First-principles data

| Compound | Symmetry | System | Functional | Remark | ΔE_f [eV atom⁻¹] | measured |
|---|---|---|---|---|---|---|
| V2Rh | C2/m | - | PBEsol | - | -0.3 | - |
| ordered Sr0.5Ca0.5O | R-3m | 1/1 SL | r2SCAN | - | -3.1 | - |
| Sc4Hf2TlIn | P4/mmm | 2 + 2 superlattice | PBEsol | - | -0.2 | - |
| Zr2SnPt | Amm2 | 1/1 SL | HSE06 | doubtful: it includes the strain energy of another functional's geometry | -0.8 | - |
| Rh4Co2Al3Pt3 | Cmmm | 1/1 SL | PBEsol | - | -0.4 | - |
| CrFeCoRu | I-4m2 | 3 + 3 superlattice | MACE-MPA-0 (machine-learned potential) | - | 0.1 | - |
| MgZnSi | P42/mmc | 1/1 SL | HSE06 | - | 0.0 | - |
| Nb2NiPtGe2 | P21/c | 2/2 SL | PET-OMat-S (machine-learned potential) | - | -0.5 | - |
| Zn2C | Fm-3m | - | TM | - | 0.6 | - |
| LaNi | P63/mmc | - | PBEsol | - | -0.3 | LaNi (CrB type, Cmcm): formation enthalpy = -49.6 kJ/mol |
| TiNi2Si2 | I4/mmm | - | PBEsol | - | -0.7 | - |
| PNBrCl | Cm | 1/1 SL | MS1 | doubtful: it includes the strain energy of another functional's geometry | -0.5 | - |
| Pd4Au | Immm | - | r2SCAN | doubtful: it includes the strain energy of another functional's geometry | 0.0 | - |
| TiSiO4 | I41md | - | rSCAN | doubtful: it includes the strain energy of another functional's geometry | -3.1 | - |
| K2BiSbS2Te2 | P21/m | 2 + 2 superlattice | MACE-MPA-0 (machine-learned potential) | - | -0.7 | - |
| Th2CuAgP2O2 | P-4m2 | - | SevenNet-l3i5 (machine-learned potential) | - | -1.9 | - |
| ScNbN2 | P63/mmc | - | r2SCAN | - | -1.9 | - |
| Fe3AlSiGe | P4/mmm | 1/1 SL | r2SCAN | - | -0.1 | - |
| MgLa2CoCd | P4/mmm | - | PET-OMat-S (machine-learned potential) | - | -0.2 | - |
| δ1-MoN | - | - | PET-MAD-S 1.6 (machine-learned potential) | - | -0.4 | MoN (phase not stated): formation enthalpy = -70 kJ/mol |
| BaPdRuGe2 | I-4m2 | - | rSCAN | - | -0.6 | - |
| RhIn2 | P4/mmm | - | HSE06 | doubtful: it includes the strain energy of another functional's geometry | -0.5 | - |
| HfTiN | P2/m | - | HSE06 | - | -1.3 | - |
| inverse Heusler Fe2CoSi | F-43m | - | PBEsol | - | -0.4 | - |
| ZrTiTa2V4Ge4 | Pmm2 | 2/2 SL | PET-OMat-S (machine-learned potential) | - | -0.5 | - |
| Ca2LiCdGa6 | P-4m2 | 1/1 SL | HSE06 | doubtful: it includes the strain energy of another functional's geometry | -0.4 | - |
| SnS2 | Fd-3m | - | PET-OMat-S (machine-learned potential) | - | -0.4 | SnS2 (P-3m1): formation enthalpy = -150 kJ/mol, or -0.53 eV/atom (298 K, thermochemical tables) |
| NpGa2 | P6/mmm | - | MACE-MPA-0 (machine-learned potential) | doubtful: it relaxed to a cell whose proportions differ from the given one's by over 8% | -0.2 | - |
| TiNiGe | Pnma | - | r²SCAN+rVV10 | - | -0.7 | - |
| MoWBC2 | Imm2 | 1/1 SL | r²SCAN+rVV10 | doubtful: it includes the strain energy of another functional's geometry | 0.3 | - |
| BeAlGaTe4 | P1 | 2/2 SL | BEEF-vdW | - | -0.4 | - |
| Ge2HfZrO6 | Pm | 1/1 SL | HSE06 | - | -2.6 | - |